DFT results

In experiments on La2IrIn8 (P4/mmm), the volume is 24.79 Å³/atom (293 K, diffraction). According to SevenNet-l3i5 (machine-learned potential), the La-Ir-In compound La2IrIn8 [No. 123] has a volume of 25.6 Å³/atom.
At the MACE-MPA-0 (machine-learned potential) level, the W-Co-Pt compound W2CoPt [No. 47] shows a bulk modulus of 302 GPa.
At the r2SCAN-L level, hafnium titanium bismuth antimonide (Hf2Ti2BiSb) [No. 107] shows a volume of 20.8 Å³/atom.
At the r2SCAN+D4 level, the Mg-Lu-Cu compound MgLuCu2 [No. 225] shows a volume of 17.0 Å³/atom.
According to DFT (r2SCAN), PdSiSe [No. 29] (remark: doubtful: the gap is so narrow that the bands may be inverted) has a hole mass (harmonic mean over directions) of 0.326 m_e.
According to PET-OMat-S (machine-learned potential), Cu2GeSe2Te [Imm2] has a bulk modulus of 56 GPa.
At the MACE-MPA-0 (machine-learned potential) level, alpha-lithium iodate (uniaxial [0001] strain of -1%) shows an energy relative to the unstrained cell of 0.191 meV/atom and a uniaxial stress, positive in tension of -0.453 GPa.
Experiment gives Ag5SbS4 (Cmc21) a volume of 20.87 Å³/atom (diffraction). According to PET-MAD-S 1.6 (machine-learned potential), Ag5SbS4 [No. 12] has a volume of 20.2 Å³/atom.
Measurements on LiBeP (P4/nmm) find a volume of 13.15 Å³/atom (diffraction). At the DFT (r2SCAN) level, lithium beryllium phosphide (LiBeP) [No. 194] shows a volume of 14.0 Å³/atom.
At the M05-2X level, C4H5N2O3P [No. 14] (at p = 1 GPa) shows a calculated band gap of 6.94 eV.
At the MACE-MPA-0 (machine-learned potential) level, TiVNi2Si4 [P4/mmm] (P4/mmm order with 33% unlike pairs) shows a volume of 12.2 Å³/atom.
At the PET-OMat-S (machine-learned potential) level, anti-CdI2-type ditantalum carbide ((11-20)-plane biaxial strain: +1.5%) shows an energy relative to the unstrained cell of 9.416 meV/atom and a mean in-plane stress, positive in tension of 7.000 GPa.
According to r2SCAN+rVV10, PbSrSbBr [R3m] has a median energy of the optical transitions of 3.703 eV.
According to SCAN+rVV10, MoMn2Al5 [I4/mmm] (-3% uniaxial strain along [100]) has a density of states within about 0.2 eV of the Fermi level of 0.453 states/eV per atom, a spin polarisation near the Fermi level of 16.47 % and a largest spin moment on one atom of 2.762 μB.
At the MS2 level, OsTlBr6 [R-3m] (+1.5% uniaxial strain along [11-20]) shows a largest spin moment on one atom of 1.872 μB.
At the RPA@r2SCAN level, the V-Cr-Ti compound V2CrTi [No. 123] shows a formation energy of 0.08 eV/atom.